GGA-PBE gives MgZn4S4Se (R3m) (+1.5% strain applied along the [0001] axis) a volume of 22 Å³/atom.

When BiPd (P63/mmc) is measured, the volume is 22.04 Å³/atom (diffraction). MACE-MPA-0 (machine-learned potential) gives BiPd (P63/mmc) a volume of 23 Å³/atom.

GGA-PBEsol predicts that Sc2In (P63/mmc) has a volume of 22 Å³/atom.

vdW-DF-C09 gives InNbP2Cl2 (P2/m) a volume of 21 Å³/atom.

In the lab, HfGeO4 (I41/a) at ambient pressure shows a volume of 10.34 Å³/atom (diffraction). GGA-PBE predicts that hafnium germanate (HfGeO4) (P-4m2) (at 3 GPa) has a volume of 11 Å³/atom.

As measured, unstrained MgTa2O6 (P42/mnm) has a volume of 11.38 Å³/atom (diffraction). GGA-PBEsol predicts that MgTa2O6 (P42/mnm) (+0.8% uniaxial strain along [001]) has a volume of 11 Å³/atom.

GGA-PBE gives Zn2Hg2S3Se (R3m) a volume of 24 Å³/atom.

GFN1-xTB (tight binding) gives Ge3Si7 (Cm) (-1.2% strain applied along the [100] axis) a volume of 23 Å³/atom.

revTPSS predicts that PtNi3 (P2/m) (at 12 GPa) has a volume of 11 Å³/atom.

In the lab, NaRhO2 (R-3m) shows a volume of 10.75 Å³/atom (diffraction). r²SCAN gives O3-NaRhO2 (R-3m) a volume of 11 Å³/atom.

MACE-MPA-0+D3(BJ) (machine-learned potential) predicts that InScZnO4 (R3m) has a volume of 13 Å³/atom.

PET-OMat-S (machine-learned potential) predicts that Nb4V2C3N3 (P3m1) ((11-20) biaxial strain, ε = +2%) has a volume of 11 Å³/atom.

SevenNet-0 (machine-learned potential) gives TaGe (I-4m2) a volume of 18 Å³/atom.

SevenNet-l3i5 (machine-learned potential) gives InGa5As5Sb (P3m1) ((0001) biaxial strain, ε = +1.2%) a volume of 26 Å³/atom.

As measured, unstrained PbTe (Fm-3m) has a volume of 33.60 Å³/atom (diffraction). GGA-PBEsol predicts that rock-salt lead telluride (-1.2% strain applied along the [001] axis) has a volume of 33 Å³/atom.

GGA-PBEsol gives In6GeS (P-6m2) a volume of 29 Å³/atom.